Calculated properties

We ran HSE06 on tetragonal NbAs (I4_1md) and found that its bulk modulus is 182 GPa. When NbAs (I41md) is measured, the bulk modulus is 179.6 GPa (tetragonal, powder, 300 K, high-pressure XRD).

When orthorhombic TiNiPt2AlGa (Pmm2) (superlattice period 1 + 1) is calculated with PET-OMat-S (machine-learned potential), the bulk modulus is 164 GPa.

When tetragonal CdHgSe2 (P-4m2) (superlattice period 2 + 2) is calculated with Stillinger-Weber (force field), the bulk modulus is 53 GPa.

We ran r2SCAN on monoclinic TaTiSi4 (P2/c) (superlattice period 2 + 2) and found that its bulk modulus is 170 GPa.

We ran PBEsol on Ti6NbMoCu4 (Pmmm) (1 + 1 superlattice) and found that its bulk modulus is 144 GPa.

We ran r2SCAN on orthorhombic VMoNi4 (Pmmn) (superlattice period 2 + 2) and found that its bulk modulus is 245 GPa.

We ran r2SCAN+D3(BJ) on 1T-TaSe2 and found that its bulk modulus is 43 GPa. As measured, TaSe2 (phase not stated) has a bulk modulus of 44 GPa.

We ran SevenNet-0 (machine-learned potential) on tetragonal Ti4CO2N (P4/mmm) (superlattice period 1 + 1) and found that its bulk modulus is 215 GPa.

We ran PBEsol on monoclinic RbKO2 (C2/m) (superlattice period 2 + 2) and found that its bulk modulus is 34 GPa.

We ran HSE06 on monoclinic CsRbMgCdSb2 (Pm) (superlattice period 2 + 2) and found that its bulk modulus is 18 GPa.

We ran MACE-MPA-0 (machine-learned potential) on monoclinic YScTi4Co2 (Pm) (superlattice period 1 + 1) and found that its bulk modulus is 82 GPa.

When tetragonal Cr4AlGa (P4/mmm) (superlattice period 1 + 1) is calculated with PET-OMat-S (machine-learned potential), the bulk modulus is 114 GPa.

We ran PET-MAD-S 1.6 (machine-learned potential) on hexagonal Ti6AlSn (P-6m2) (superlattice period 1 + 1) and found that its bulk modulus is 109 GPa.

When orthorhombic Ni2Pd3Au (Cmmm) is calculated with EAM (force field), the bulk modulus is 166 GPa.

When Zn2Cd2SSeTe2 (P-4) (2 + 2 superlattice) is calculated with Stillinger-Weber (force field), the bulk modulus is 62 GPa.

When orthorhombic RuBC (Pmm2) (superlattice period 1 + 1) is calculated with MACE-MPA-0 (machine-learned potential), the bulk modulus is 328 GPa.

We ran r2SCAN on tetragonal FeCo2Ir2ZnGa2 (P4mm) (superlattice period 1 + 1) and found that its bulk modulus is 209 GPa.

We ran PET-MAD-S 1.6 (machine-learned potential) on hexagonal Cu4Sn2BiSb (P-6m2) (superlattice period 1 + 1) and found that its bulk modulus is 82 GPa.

When TaCoNiAl (F-43m) (1 + 1 superlattice) is calculated with r2SCAN, the bulk modulus is 219 GPa.

We ran PET-OMAD-S (machine-learned potential) on Ca4AgAuN2 (C2/m) (2 + 2 superlattice) and found that its bulk modulus is 57 GPa.

We ran PBEsol on tetragonal NbVC2 (P4/mmm) (superlattice period 1 + 1) and found that its bulk modulus is 316 GPa.

When FeCoC (P21212) (2 + 2 superlattice) is calculated with PET-OMat-S (machine-learned potential), the bulk modulus is 227 GPa.

When hexagonal BaCo3Pb2 (P6/mmm) is calculated with PET-OMat-S (machine-learned potential), the bulk modulus is 59 GPa.

When trigonal NaCuMnTe2 (P3m1) is calculated with SevenNet-0 (machine-learned potential), the bulk modulus is 26 GPa.

We ran HSE06 on bcc W and found that its bulk modulus is 332 GPa. Measurements on W (Im-3m) find a bulk modulus of 308 GPa (bcc).

We ran PET-MAD-S 1.6 (machine-learned potential) on Rb4ZnCdPbSn (Cm) and found that its bulk modulus is 12 GPa.

When tetragonal BaSr3In4As2P2 (I4mm) (superlattice period 1 + 1) is calculated with PET-MAD-S 1.6 (machine-learned potential), the bulk modulus is 35 GPa.

When tetragonal TiMnCo4Sn2 (P4/nmm) (superlattice period 2 + 2) is calculated with r2SCAN, the bulk modulus is 172 GPa.

We ran PET-OMat-S (machine-learned potential) on monoclinic Nb2AlGa (P2/c) (superlattice period 2 + 2) and found that its bulk modulus is 142 GPa.

We ran r2SCAN on purple plague (AuAl2) and found that its bulk modulus is 119 GPa.

We ran PET-OMAD-S (machine-learned potential) on MgYCuAs2 (P3m1) and found that its bulk modulus is 73 GPa.

When gamma-TiAl is calculated with BLYP, the bulk modulus is 103 GPa. Measurements on TiAl (γ, P4/mmm) find a bulk modulus of 111 GPa.